Computed values

Task: estimate the PBEsol result for Mn6AlGaN2 (Fm-3m, no. 225).
Answer: net moment 0.6 μB/atom

Q: What does r²SCAN give for InGa2AlSb4 (C2/m, no. 12)?
A: The energy of formation is 0.1 eV/atom.

Task: estimate the rVV10 result for Sb4SSe3Te2 (R3m, no. 160) (remark: doubtful: the gap is so narrow that the bands may be inverted).
Answer: hole mass (harmonic mean over directions) 0.634 m_e

Task: estimate the r²SCAN result for Sc2AlN3 (I4/mmm, no. 139) (P = 4.5 GPa).
Answer: lowest optical phonon at the zone centre (negative if imaginary) 95.74 cm⁻¹

Q: What does PBEsol give for ordered ZnS0.8Te0.2 (Imm2, no. 44)?
A: The energy of formation is -0.7 eV/atom.

Task: estimate the PBEsol result for HfRhPtPd (Pmmm, no. 47).
Answer: density of states within about 0.2 eV of the Fermi level 0.739 states/eV per atom, mean Fermi velocity 3.365 10⁵ m/s, shear modulus (Hill average) 115.6 GPa, Young's modulus (Hill average) 298.3 GPa, Drude plasma energy (mean over directions) 4.356 eV and resistivity times mean free path, ρλ (mean over directions) 10.75 10⁻¹⁶ Ω m²

Q: What does rSCAN give for Rb2GeAs2 (Ibam, no. 72) (remark: doubtful: it includes the strain energy of another functional's geometry)?
A: The energy of formation is -0.5 eV/atom.

Q: What does PBEsol give for ordered Ge0.125Si0.875 (Cmm2, no. 35)?
A: The shear modulus (Hill average) is 43.75 GPa, the Young's modulus (Hill average) is 111.5 GPa, the Poisson's ratio (Hill average) is 0.275, the Vickers hardness (empirical estimate) is 6.606 GPa, the longitudinal speed of sound in a polycrystal is 7.364 km/s and the transverse speed of sound in a polycrystal is 4.103 km/s.

Q: What does r2SCAN+SOC give for Zr4N3O (Cmmm)?
A: The volume is 12 Å³/atom.

Task: estimate the TPSS result for Ra4SrO5 (I4/m, no. 87) (remark: doubtful).
Answer: mean electron mass 0.51 m_e

Q: What does r²SCAN give for ZrAgZn4 (F-43m, no. 216) (remark: without LO-TO splitting)?
A: The top optical phonon is 281 cm-1.

Task: estimate the r2SCAN+D3(BJ) result for Na2BaSrAs2 (P-4m2).
Answer: lowest optical phonon at the zone centre (negative if imaginary) 63.06 cm⁻¹, mean electronic relative permittivity 5.899 and long-wavelength refractive index (mean over directions) 2.429

Q: What does HSE06 give for Li2O (P4_2/mnm, no. 136) (-1.2% (110) biaxial strain)?
A: The computed band gap is 5.2 eV.
When unstrained Li2O (Fm-3m) is measured, the band gap is 8.0 eV.

Q: What does PET-OMAD-S (machine-learned potential) give for YCuS2 (P3m1, no. 156) (fixed YCuSe2 cell)?
A: The lowest optical phonon at the zone centre (negative if imaginary) is 57.50 cm⁻¹.

Q: What does r2SCAN+D3(BJ)-ATM give for La6IrO12 (R-3, no. 148) (+0.8% [0001] uniaxial strain)?
A: The computed band gap is 1.1 eV.

Task: estimate the HSE06 result for Au2AgNiIn2 (C2, no. 5).
Answer: volume 18 Å³/atom